Calculations on the (102) face of tetragonal bismuth indium oxide BiInO₄ (P-42₁m) with DFT-r2SCAN yield a surface energy per unit area of 1.3 J/m2. Calculations on rhombohedral LaAlO3 (R-3c) with G0W0 with the Bethe-Salpeter equation (from r2SCAN) yield an energy of the lowest-lying direct excitonic state at the G₀W₀+BSE level of 5.85 eV and a theoretical excitonic binding energy entering the optical bandgap of 0.31 eV. With r2SCAN+D4, we obtain for the (130) face of monoclinic gold bismuth antimonide Au₅Bi₂Sb₄ (C2/c) a surface energy per unit area of 0.6 J/m2. With DFT-r2SCAN, we obtain for TiNiAl (Imma) a formation enthalpy of -0.5 eV/atom. With the study of doping limits (r2SCAN+rVV10, against HSE06's band edges), we obtain for orthorhombic MgZn₂TeSe₂ (Cmc2₁) a p-type doping limit relative to the valence band maximum of -0.05 eV, an n-type doping limit below the conduction band minimum of 0.35 eV and a larger of the n-type and p-type doping limits of 0.35 eV. Calculations on rhombohedral calcium tin fluoride CaSnF₆ (R-3) with r2SCAN+rVV10 yield a net magnetic moment μ of 0.0 μ_B/atom. With RPBE, we obtain for orthorhombic NbPS (Immm) (compare: mixture) a bandgap computed using the RPBE functional of 0.00 eV. Experiment gives it a band gap of 0 eV (a metal, no gap). With DFT-r2SCAN, we obtain for triclinic Sc₂Zr₅GeSe₁₄ (P-1) a particle flatness (Wulff model) of 8.6 and an elongation of the equilibrium crystal habit of 1.02. Calculations on trigonal GaZrAsO₆ (P312) with DFT-HSE06 yield an atomic volume of 10 Å^3/atom. Calculations on triclinic Cs₂As₆Te (P-1) with r2SCAN+rVV10 yield an atomic volume of 37 Å^3/atom. With r2SCAN+rVV10, we obtain for tetragonal Ra₂InSb₂F (P4₂/mcm) a shear modulus μ of 19.3 GPa and an E-modulus of 49.1 GPa. Calculations on cubic magnesium oxide MgO (Fm-3m) with r2SCAN's harmonic phonons yield a band gap shift due to zero-point motion in a fixed cell, with phonons from r2SCAN of -562 meV and a band gap renormalization at 300 K (fixed lattice, r2SCAN phonons) of -619 meV. Calculations on trigonal lithium thorium zirconium nitride Li₆ThZr₂N₆ (P-31m) with DFT-r2SCAN yield a K_0 of 135 GPa. Calculations on the point defect N_Se in triclinic BeInAl₂AsSe₃S (P1) with r2SCAN, against HSE06's band edges yield an acceptor energy level E_A measured from the top of the valence band of 0.72 eV and an ionisation energy of the defect's deepest level with respect to the closer band edge of 0.72 eV. With DFT-r2SCAN, we obtain for La3CdAlS7 (P63) a mass density of 4.59 g/cc and a cohesive energy per atom of 5.08 eV/atom. Calculations on orthorhombic AlSi₂C₂N (Cmc2₁) with DD-RSH-CAM yield a theoretical band gap of 4.2 eV. Calculations on tetragonal sodium bismuth selenide NaBiSe₂ (P4₁2₁2) with HSE06 with spin-orbit coupling yield a theoretical band gap of 0.9 eV. With DFT-r2SCAN, we obtain for hexagonal nickel germanide Ni₂Ge (P-62m) a mass density of 9.01 g/cc, an energy relative to competing phases of 6 meV per atom, a cohesive energy per atom of 4.65 eV/atom and a density of states at the Fermi level of 0.32 per eV per atom. Calculations on hexagonal rhenium boride ReB₃ (P-6m2) with DFT-r2SCAN yield a K_0 of 335 GPa. Calculations on orthorhombic terbium iridium silicide TbIrSi (Pnma) with DFT-r2SCAN yield a formation enthalpy of -1.1 eV/atom. Calculations on monoclinic Ge₂Se₃S (P2) with DFT-r2SCAN yield a theoretical band gap of 1.3 eV. Calculations on hexagonal yttrium germanide YGe₃ (P-62m) with DFT-r2SCAN yield a net magnetic moment μ of 0.0 μ_B/atom. With rev-vdW-DF2, we obtain for ZrI2 (P63/mmc) a formation enthalpy of -0.9 eV/atom. Experimentally, ZrI2 (phase not stated) has a formation enthalpy of -259 kJ/mol (298 K). With r2SCAN+rVV10, we obtain for triclinic cadmium tantalum fluoride Cd₂TaF₆ (P-1) a K_0 of 22 GPa.